Simulation summary

[r2SCAN+U+rVV10] Ni4CrCl10 (Pnnm): mean atomic volume = 19.5 Å³/atom
[r2SCAN+rVV10] ThIrI (P-3m1): heat of formation = -1.12 eV atom⁻¹
[r²SCAN] Cs2 F4 Hg1 (I4/mmm): calculated density = 5.75 g/cm3, energy relative to the most stable decomposition products = -20 meV atom⁻¹, atomisation energy per atom = 3.17 eV atom⁻¹
[r²SCAN] Cu1 Mn2 Se3 Tl1 (Cmme): highest magnetic moment on any atom = 4.08 μ_B, magnetization = 0.00 T, lowest energy among non-FM spin configurations, referenced to FM = -182 meV per magnetic atom
[r²SCAN] Ca1 F6 Na1 Sc1 (P3): net magnetization = 0.00 μ_B/atom
[GGA-PBE] calcium gadolinium aluminate (I4mm): highest magnetic moment on any atom = 6.79 μ_B, magnetization = 0.00 T, lowest energy among non-FM spin configurations, referenced to FM = -2 meV per magnetic atom
[r²SCAN] Fe1 Ga4 Mo1 (F222): heat of formation = -0.05 eV atom⁻¹
[r2SCAN+U] Co2 F6 K1 (Pmn21): calculated density = 3.64 g/cm3, energy relative to the most stable decomposition products = 34 meV atom⁻¹
[r²SCAN] Be3 Ge4 Sc4 (R3m): heat of formation = -0.65 eV atom⁻¹
[r2SCAN+rVV10] NiHf2Te2 (P63/mmc): mean atomic volume = 24.8 Å³/atom
[r2SCAN+rVV10] Ba4 H1 I1 O8 (Amm2): heat of formation = -2.16 eV atom⁻¹
[GGA-PBE] Ga1 Sc2 Zn1 (Fm-3m): net magnetization = 0.00 μ_B/atom
[GGA-PBE] MgTa2Co3Sb3 (P3m1): mean atomic volume = 17.9 Å³/atom
[r²SCAN] θ-CuGa2 (P4/mmm): net magnetization = 0.00 μ_B/atom
[r2SCAN+rVV10] Ag2HgP2 (C2/m): bulk modulus B0 = 81 GPa
[r²SCAN] ZrSiSb (Pnma): mean atomic volume = 20.6 Å³/atom
[r2SCAN0] yttrium trifluoride (P63cm): mean atomic volume = 11.3 Å³/atom; vs experimental value: YF3 (Pnma): volume 11.95 Å³/atom (diffraction)
[r²SCAN] RbNa3SnO3 (R-3): mean atomic volume = 22.6 Å³/atom
[r²SCAN] Z phase (CrNbN): heat of formation = -0.82 eV atom⁻¹
[LDA] Cs2 S5 Si2 (I-42m), compare: structure: volume V calculated within the local density approximation (LDA) = 28.45 Å³/atom, energy of formation ΔEf (DFT-LDA) = -1.052 eV atom⁻¹
[PBEsol+DMFT at 600 K with a fixed double counting] Co2 Pt2 Zn1 (I4/mmm), double counting: fixed, kelvin: 600: proportion of states on the magnetic ions at the poorer edge of the DMFT band gap, defined as 0 if the gap is absent or set by a broad band = 0.0 %
[r²SCAN] GdMgTl (P-62m): mean atomic volume = 25.9 Å³/atom
[r²SCAN] Ni1 Pd4 Sb3 Sr1 (Amm2), non-spin-polarized: heat of formation = -0.59 eV atom⁻¹
[RPBE] Au3 La3 Sb4 (I-43d), compare: elements: RPBE equilibrium volume = 27.58 Å³/atom, formation energy computed using the RPBE functional = -0.946 eV atom⁻¹